Crystal & Space group & System & Method & Result & lab value \\
\hline
Zr3NbN4 & Pm-3m & - & GGA-PBEsol & atomic volume 11 A^3/atom & - \\
TaCu2 & Fmmm & - & r2SCAN+rVV10 & formation energy per atom 0.1 eV atom⁻¹ & - \\
CsKSb2STe2Se & P1 & - & AK13 & calculated VBM–CBM gap 2.0 eV & - \\
CaAuSi & P4/nmm & on the lattice of CaRhSi & LDA & DOS within ~0.2 eV of E_F 0.521 states/eV per atom & - \\
BaOsO3 & Pm-3m & under 16 GPa & CHGNet 0.3.0 (machine-learned potential) & lowest optical phonon frequency at Γ (imaginary shown as negative) 57.82 cm-1 & - \\
PbBiO2I & I4mm & - & DSH & onset of the high-absorption region (α ≥ 10/μm) 3.579 eV; reflectance R at λ = 589 nm 19.04 %; real part of the complex refractive index at 589 nm 2.549; 589 nm extinction coefficient 0.000; real part of the complex refractive index at 193 nm 2.572; 193 nm extinction coefficient 1.876 & - \\
Sn2GeSi & P-4m2 & - & TASK & calculated E_g (direct) 0.670 eV & - \\
skippenite (Bi2Se2Te) & R-3m & sheared by +3.6% between the [1-100] and [11-20] axes & DD-r2SCANH & calculated VBM–CBM gap 1.1 eV & unstrained Bi2Se2Te (alloy, R-3m): band gap = 0.25 eV (ARPES at 10-80 K) \\
Na4LiI5 & R-3m & - & r²SCAN & a 4.501 angstrom; lattice constant c 55.44 angstrom; ρ 3.757 g/cm3; average nearest-neighbor distance 3.175 angstrom & - \\
CdP2 & Pna21 & - & vdW-DF-C09 & atomic volume 23 A^3/atom & volume = 23.07 Å³/atom (diffraction) \\
MgBeCd4Se2Te4 & C2 & - & PBEsol+D3(BJ) & effective mass of electrons 0.09 m₀ & - \\
LaNaO2 & R-3m & - & SevenNet-l3i5 (machine-learned potential) & atomic volume 20 A^3/atom & - \\